K3YCl6 [Fm-3m] by r²SCAN0 -> V/N 34.0 Å³/atom
BeCs₂Mn₂Se₄ [P4₂/nnm] by DFT-r2SCAN -> V/N 29.0 Å³/atom
Cd₄Se₆Si [Cc] by r²SCANh -> V/N 26.6 Å³/atom [measured: volume 25.83 Å³/atom (diffraction)]
Sr3Fe2O5 [Cmmm] by r²SCAN+U -> V/N 14.2 Å³/atom
FeNaO₂ [I-42d] by DFT-HSE06 -> V/N 13.5 Å³/atom [measured: FeNaO2 (Pna21): volume 13.60 Å³/atom (diffraction)]
NbRhSn [P63/mmc] by DFT-PBE -> V/N 17.5 Å³/atom [measured: NbRhSn (F-43m): volume 19.21 Å³/atom (diffraction)]
Cl₂F₅RbSc₂ [I4/mmm] by r²SCAN+rVV10 -> V/N 19.0 Å³/atom
Co3Se2S [Cmme] by DFT-r2SCAN -> V/N 18.4 Å³/atom
Co₂La₃O₇ [Imm2] by r²SCAN+U -> V/N 12.8 Å³/atom
F₆LiMn₂ [C2] by DFT-r2SCAN -> V/N 11.2 Å³/atom
Er₂Ir₃Si₅ [Ibam] by DFT-PBE -> V/N 16.6 Å³/atom
B₂Be₂O₅ [Aea2] by DFT-r2SCAN -> V/N 7.2 Å³/atom
LaNiSi [I41md] by DFT-PBE -> V/N 20.5 Å³/atom
RbKV2H6 [P-6m2] by r²SCANh -> V/N 15.4 Å³/atom
BeIr₂Si [Fm-3m] by DFT-r2SCAN -> V/N 11.8 Å³/atom
CsHg₂Sb₃ [Cmcm] by DFT-r2SCAN -> V/N 35.0 Å³/atom
AlKS₂ [I-42d] by HSEsol -> V/N 24.5 Å³/atom
Na2ScInBr6 [P-3] by r²SCAN+rVV10 -> V/N 30.4 Å³/atom
BaCuO₆Si₂ [I4/m] by DFT-r2SCAN -> V/N 13.9 Å³/atom [measured: BaCuO6Si2 (I41/acd): volume 13.86 Å³/atom (diffraction)]
Bi2Ge2Po2Te3 [P3m1] by r²SCAN+D4 -> V/N 32.3 Å³/atom
B₂Mo₄SiV [I4/mcm] by DFT-r2SCAN -> V/N 12.2 Å³/atom
Ta2NbB3S2 [P3m1], no spin by r²SCAN+rVV10 -> V/N 13.4 Å³/atom
TcO(SO₄)·H₂O [Cc] by DFT-r2SCAN -> V/N 11.5 Å³/atom
La₄N₂Se₃ [C2/c] by DFT-r2SCAN -> V/N 25.6 Å³/atom
Fe₇Ni [Im-3m] by DFT-r2SCAN -> V/N 11.6 Å³/atom
H₆NaTa [P-6m2] by DFT-PBE -> V/N 10.2 Å³/atom
ScMn8Ge4 [P6/mmm] by DFT-r2SCAN -> V/N 14.7 Å³/atom
Ca₂Cl₄Cu₃O₂ [I4/mmm] by r²SCAN+rVV10 -> V/N 17.0 Å³/atom
Ba2Co2O5 [P21] by r²SCAN+U -> V/N 15.3 Å³/atom
NiTaTe [P2₁/m] by DFT-PBE -> V/N 21.2 Å³/atom
HoAu3 [P63/mmc] by DFT-PBE -> V/N 20.1 Å³/atom [measured: HoAu3 (Pmmn): volume 19.13 Å³/atom (diffraction)]
Gd2CuBi2 [P63mc] by DFT-r2SCAN -> V/N 27.1 Å³/atom